Computed values

With SevenNet-0 (machine-learned potential), we obtain for HfPtNi2 [P4/mmm] (on the lattice of HfPtPd2) (remark: without LO-TO splitting) a highest phonon wavenumber at q = 0 (without LO–TO splitting) of 145 cm^-1. With SCAN, we obtain for CuGa2AsS2 [I-4m2] (remark: doubtful: it includes the strain energy of another functional's geometry) an enthalpy of formation of -0.56 eV per atom. With DFT (PBEsol), we obtain for Cu3Mg3Ge [R-3m, no. 166] a V/N of 16.3 A^3/atom. Calculations on MoSi2-type Ti2Pd [I4/mmm] (-4.5% biaxial strain in the (100) plane) with HSE06 hybrid DFT yield a V/N of 15.1 A^3/atom. As measured, unstrained Ti2Pd (I4/mmm) has a volume of 16.00 Å³/atom (diffraction). With DFT (PBEsol), we obtain for Zn3MgTe4 [P-4m2, no. 115] a V/N of 29.2 A^3/atom. Calculations on Sr2OTe [P4/nmm, no. 129] with DFT (PBEsol) yield a Hill shear modulus of 18.35 GPa, a Young's modulus (Voigt–Reuss–Hill average) of 48.78 GPa, a single-crystal elastic constant C11 of 72.54 GPa, a single-crystal elastic constant C12 of 65.29 GPa and a single-crystal elastic constant C13 of 16.10 GPa. Calculations on InCoIrSc [F-43m, no. 216] with RPA@PBEsol (remark: doubtful: it includes the strain energy of another functional's geometry) yield an enthalpy of formation of -0.49 eV per atom. Calculations on AlInBAs3 [P3m1, no. 156] with r2SCAN meta-GGA yield a min. optical phonon freq. at Γ (imag. as negative) of 49.17 cm^-1. Calculations on BaLi2Te2 [I4/mmm] with r2SCAN meta-GGA yield an enthalpy of formation of -1.54 eV per atom. With r2SCAN meta-GGA, we obtain for AgCuSrGeSSe3 [P1, no. 1] (remark: without LO-TO splitting) a highest phonon wavenumber at q = 0 (without LO–TO splitting) of 371 cm^-1. With r2SCAN+D3(BJ), we obtain for Bi3SbSeTe5 [Cm, no. 8] a hole effective mass (harmonic mean over directions) of 0.166 m₀, a frequency of the highest optical mode at Γ in the computed cell of 160.6 cm^-1 and a mixing energy relative to Sb4SeTe5 and Bi4SeTe5 in the C2/m structure of 3.771 meV atom⁻¹. Calculations on CuTi5 [Cmmm, no. 65] with PET-OMAD-S (machine-learned potential) (remark: doubtful: it relaxed to a cell whose proportions differ from the given one's by over 8%) yield a V/N of 15.6 A^3/atom. Calculations on Rh4CdMg3Ge2 [Cm, no. 8] with WC (remark: doubtful: it includes the strain energy of another functional's geometry) yield an enthalpy of formation of -0.45 eV per atom. Calculations on B11 TiAg [P4/nmm] (+1.6% uniaxial strain along [110]) with r2SCAN meta-GGA yield a DOS near E_F (about ±0.2 eV) of 0.388 states/eV per atom, a mean Fermi speed of 4.432 10⁵ m/s, a strain-induced change in total energy of 0.902 meV atom⁻¹ and a uniaxial tensile stress (negative in compression) of 1.108 GPa. With DFT-LDA, we obtain for barium aluminum tantalate (Ba2AlTaO6) [Fm-3m, no. 225] an enthalpy of formation of -3.48 eV per atom. With BEEF-vdW, we obtain for Al3Ag2Sr [P6/mmm, no. 191] a DOS near E_F (about ±0.2 eV) of 0.317 states/eV per atom. Calculations on CdI2-type silicon disulfide [P-3m1, no. 164] (+2.25% [11-20] uniaxial strain, lateral dimensions fixed) with B3LYP yield a calculated E_g of 2.59 eV. With HSE06 hybrid DFT, we obtain for HfTi2S2Se4 [P3m1] (on the lattice of HfSn2S2Se4) a calculated E_g of 0.74 eV. With PET-OMAD-S (machine-learned potential), we obtain for SnIrHfLi [F-43m, no. 216] an enthalpy of formation of -0.72 eV per atom. With HSE06 hybrid DFT, we obtain for silver diphosphide (AgP2) [P21/c, no. 14] a calculated direct gap E_g,dir of 1.358 eV. Calculations on ZnTi2N MAX phase (under biaxial strain of +2% in the (0001) plane) with TM yield a DOS near E_F (about ±0.2 eV) of 0.465 states/eV per atom, a strain-induced change in total energy of 9.976 meV atom⁻¹ and an average in-plane stress (tensile positive) of 6.636 GPa. With optB88-vdW, we obtain for SnCaS2 [P4/mmm, no. 123] (+3% biaxial (001) strain at constant perpendicular cell length) a strain-induced change in total energy of 18.64 meV atom⁻¹ and an average in-plane stress (tensile positive) of 3.805 GPa. Calculations on TaMo2TiSi4 [Pmm2, no. 25] with DFT-LDA (remark: doubtful: it includes the strain energy of another functional's geometry) yield an enthalpy of formation of -0.38 eV per atom. Calculations on Hf2PbCaO6 [Imm2, no. 44] with r2SCAN meta-GGA yield a calculated E_g of 3.83 eV. Calculations on Ge3SnC4 [Pm, no. 6] with r2SCAN meta-GGA yield an enthalpy of formation of 0.90 eV per atom. With optB88-vdW, we obtain for AlGaCo2 [Fm-3m, no. 225] a V/N of 11.7 A^3/atom. Calculations on CdLiNaO2 [P3m1, no. 156] (under biaxial strain of +3% in the (11-20) plane) with r2SCAN meta-GGA yield a min. optical phonon freq. at Γ (imag. as negative) of 114.1 cm^-1, a mean clamped-ion dielectric constant of 3.906 and a long-wavelength refractive index n_∞ averaged over polarisation directions of 1.976. Calculations on Zn2CdMg2O5 [Imm2, no. 44] with PET-OMat-S (machine-learned potential) yield a Hill shear modulus of 37.95 GPa, a Young's modulus (Voigt–Reuss–Hill average) of 102.5 GPa, a Poisson's ratio (Hill) of 0.350, a longitudinal wave velocity of the polycrystalline aggregate of 5.921 km/s, a polycrystalline transverse sound velocity of 2.844 km/s and a θ_D from elastic constants of 403.2 K. With PBEsol+DMFT, we obtain for Ta2WNi [P4/mmm] a long-time d-shell moment in the paramagnet (maximum over sites) of 0.121 Bohr magnetons, a max. instantaneous d moment of 1.064 Bohr magnetons and a mass enhancement m*/m of 1.119. Calculations on Lu4Ba3O9 [R3, no. 146] (+1.5% axial strain in the [1-100] direction) with v2-sregTM yield a calculated direct gap E_g,dir of 3.338 eV. As measured, unstrained Lu4Ba3O9 (R3) has a band gap of 5.64 eV (powder, diffuse reflectance). With DFT-LDA, we obtain for ZrHfMgCaN4 [P2/m, no. 10] a V/N of 11.9 A^3/atom. With DFT (PBEsol), we obtain for Na2GeBrCl3 [Amm2, no. 38] a V/N of 25.8 A^3/atom.